crystal & space group & case & measured & functional & remark & calculated band gap [eV] \\
\hline
La3Y3TaNbO14 & P1 & +0.8% biaxial strain in the (001) plane & - & SCAN & - & 3.63 \\
β-Y$_2$Si$_2$O$_7$ & - & under biaxial strain of -3% in the (100) plane & - & HSE06@PBE & - & 6.46 \\
AuB$_3$Sb$_3$ & #6 & - & - & revPBE & - & 0.00 \\
NaMgAs & #129 & pressure: 1 GPa & - & GW (G₀W₀@LDA) & - & 1.76 \\
SnGa$_4$Se$_7$ & #7 & -1% axial strain in the [001] direction & unstrained SnGa4Se7 (monoclinic, Pc): band gap 2.55 eV (single crystal) & HSE06@PBE & - & 2.44 \\
ordered Sc$_{0.5}$In$_{0.5}$N & #166 & - & - & GW (G₀W₀@PBE) & - & 3.00 \\
SnGeBi$_4$Te$_8$ & - & two-dimensional crystal & - & DFT-HSE06 & - & 1.00 \\
Ga$_5$AlN$_6$ & #156 & - & - & HSE06@PBE & - & 3.47 \\
InAlAsN & #25 & - & - & PBE+D3 & - & 0.00 \\
tetragonal YOF & P4/nmm & - & YOF (R-3m): band gap 7.2 eV (powder) & DFT-PBEsol & - & 5.08 \\
SnBi$_2$Te$_4$ & #119 & -1% axial strain in the [001] direction & - & HSEsol & - & 0.00 \\
rutile-type ZrO$_2$ & #136 & under biaxial strain of -0.75% in the (001) plane & unstrained ZrO2 (P21/c): band gap 5.5 eV & HSE06@PBE & - & 5.63 \\
ZrPtSe4 & P-3m1 & +0.8% biaxial strain in the (0001) plane & - & GFN1-xTB (tight binding) & doubtful: it relaxed to a cell whose proportions differ from the given one's by over 8% & 0.00 \\
LiCl & Pm-3m & - & LiCl (Fm-3m): band gap 9.4 eV & GW (G₀W₀@PBEsol) & - & 6.52 \\
Pb2MgSeTe2 & P-3m1 & on the lattice of Pb2CdSeTe2 & - & HSEsol & - & 0.95 \\
KCu$_4$As$_2$ & #166 & under biaxial strain of +1.5% in the (0001) plane & - & DFT-PBEsol & - & 0.00 \\
Sn$_3$S$_5$Se & #156 & - & - & r2SCAN+rVV10 & - & 1.13 \\
In4NPAs2 & Cm & +2% biaxial strain in the (001) plane, other dimensions held & - & DFT-PBEsol & - & 0.00 \\
Li2In3Sn2Pb & Pmmm & - & - & DFT-PBEsol & - & 0.00 \\
ZnTiCO & #160 & - & - & revPBE & doubtful: so small a gap may close between the k-points & 0.05 \\
ordered Cs$_{0.5}$Na$_{0.5}$F & #166 & under biaxial strain of +0.5% in the (0001) plane & - & HSE06@PBE & - & 7.49 \\
GeTe & P63/mmc & on the lattice of SnTe & unstrained GeTe (R3m): optical gap 0.8 eV (crystalline, approximate absorption edge, probably Burstein-shifted above the true gap) & DFT-PBEsol & - & 0.65 \\
MgBe$_4$SSe$_4$ & #44 & - & - & PBE+SOC & - & 2.39 \\
ordered Ga$_{1.5}$Al$_{0.5}$O$_3$ & #8 & - & Ga1.5Al0.5O3 (alloy, monoclinic beta, C2/m): band gap 5.15 eV (film, XPS energy loss onset) & PBE+D3 & - & 2.36 \\